Q: What does r2SCAN give for Co2PtNiAs2 (space group P-62m) (remark: doubtful: it includes the strain energy of another functional's geometry)?
A: The formation energy per atom is 0.01 eV atom⁻¹.

Task: estimate the PBE result for NbTa2N3 (space group P-6, No. 174).
Answer: formation energy per atom -1.18 eV atom⁻¹

Q: What does r2SCAN+rVV10 give for Co3Ru3Ta2 (space group Pmmm, No. 47) (remark: doubtful: it includes the strain energy of another functional's geometry)?
A: The formation energy per atom is -0.11 eV atom⁻¹.

Q: What does PBE+D3(BJ) give for WSnS3Se (space group P3m1, No. 156)?
A: The formation energy per atom is -0.42 eV atom⁻¹.

Q: What does LDA give for ZnCuO2 (space group Ima2, No. 46) (remark: doubtful: it includes the strain energy of another functional's geometry)?
A: The formation energy per atom is -1.12 eV atom⁻¹.

Task: estimate the MACE-MPA-0 (machine-learned potential) result for Si5CGe4 (space group Imm2, No. 44).
Answer: formation energy per atom 0.18 eV atom⁻¹

Q: What does PET-OMat-S+D3(BJ) (machine-learned potential) give for In3AlAs2P2 (space group Amm2)?
A: The formation energy per atom is -0.24 eV atom⁻¹.

Task: estimate the PBE+D3(BJ) result for Sn3HfTe8 (space group P2/m, No. 10).
Answer: formation energy per atom -0.27 eV atom⁻¹

Q: What does PET-OMat-S (machine-learned potential) give for Cd8S5Se3 (space group P3m1, No. 156)?
A: The formation energy per atom is -0.63 eV atom⁻¹.

Task: estimate the PBE result for InAlO3 (space group I4/mcm).
Answer: formation energy per atom -2.10 eV atom⁻¹

Q: What does r2SCAN+rVV10 give for W3Ta2CN4 (space group Cm, No. 8) (remark: doubtful: it includes the strain energy of another functional's geometry)?
A: The formation energy per atom is -0.75 eV atom⁻¹.

Q: What does revPBE give for Al3YO6 (space group R3, No. 146) (remark: doubtful: it includes the strain energy of another functional's geometry)?
A: The formation energy per atom is -2.93 eV atom⁻¹.

Q: What does AM05 give for Ba2TiPbO6 (space group P4/mmm) (remark: doubtful: it includes the strain energy of another functional's geometry)?
A: The formation energy per atom is -2.44 eV atom⁻¹.

Task: estimate the PBE result for TaSiC2 (space group P3m1).
Answer: formation energy per atom 0.00 eV atom⁻¹

Task: estimate the r2SCAN result for ZnCuMg2O4 (space group P4/mmm, No. 123).
Answer: formation energy per atom -2.08 eV atom⁻¹

Task: estimate the PBEsol result for PtLi2H4 (space group I4/mmm, No. 139).
Answer: formation energy per atom -0.45 eV atom⁻¹

Task: estimate the PBE result for Cd2SSe (space group R-3m, No. 166).
Answer: formation energy per atom -0.50 eV atom⁻¹

Q: What does LAK give for SbBNAs (space group R3m, No. 160) (remark: doubtful: it includes the strain energy of another functional's geometry)?
A: The formation energy per atom is 0.27 eV atom⁻¹.

Task: estimate the MACE-MPA-0+D3(BJ) (machine-learned potential) result for SnZrHf2S8 (space group I-42m, No. 121).
Answer: formation energy per atom -1.25 eV atom⁻¹

Q: What does PET-OMat-S (machine-learned potential) give for antiperovskite Sc3BIn (space group Pm-3m, No. 221)?
A: The formation energy per atom is -0.39 eV atom⁻¹.

Q: What does PBEsol give for NbScBa2S6 (space group Fm-3m, No. 225)?
A: The formation energy per atom is -1.71 eV atom⁻¹.

Task: estimate the r2SCAN+rVV10 result for HfLi4CO6 (space group C2, No. 5).
Answer: formation energy per atom -2.38 eV atom⁻¹

Task: estimate the RPBE result for Ga3LuO6 (space group Cm, No. 8) (remark: doubtful: it includes the strain energy of another functional's geometry).
Answer: formation energy per atom -1.97 eV atom⁻¹

Task: estimate the rSCAN result for Zn3CdMg2O6 (space group Cm, No. 8) (remark: doubtful: it includes the strain energy of another functional's geometry).
Answer: formation energy per atom -2.00 eV atom⁻¹

Task: estimate the PBE+D3 result for CuCl2 (space group Fm-3m) (remark: doubtful: it includes the strain energy of another functional's geometry).
Answer: formation energy per atom -0.07 eV atom⁻¹
In experiments on CuCl2 (C2/m), the formation enthalpy is -51.6 kcal/mol (298 K).

Q: What does PBE give for AlCoLa2O6 (space group P4/mmm, No. 123)?
A: The formation energy per atom is -2.76 eV atom⁻¹.

Q: What does MACE-MPA-0 (machine-learned potential) give for InGe2TaO6 (space group Fm-3m, No. 225)?
A: The formation energy per atom is -1.59 eV atom⁻¹.

Task: estimate the LAK result for GaAlNAs (space group Cm, No. 8) (remark: doubtful: it includes the strain energy of another functional's geometry).
Answer: formation energy per atom -0.37 eV atom⁻¹

Q: What does optB88-vdW give for cubic boron monoarsenide (space group F-43m, No. 216)?
A: The formation energy per atom is -0.03 eV atom⁻¹.

Q: What does LDA give for Sn2PtTe6 (space group P-3m1) (remark: doubtful: it includes the strain energy of another functional's geometry)?
A: The formation energy per atom is -0.23 eV atom⁻¹.

Task: estimate the PBE result for copper aluminum dioxide (space group P4mm, No. 99).
Answer: formation energy per atom -1.28 eV atom⁻¹

Q: What does RPBE give for M'-type yttrium orthotantalate (started as P2/c) (remark: doubtful: it includes the strain energy of another functional's geometry)?
A: The formation energy per atom is -3.09 eV atom⁻¹.
Measurements on it find a formation enthalpy of -2067 kJ/mol (M' monoclinic, powder, 298 K, oxide melt solution calorimetry with literature oxide enthalpies).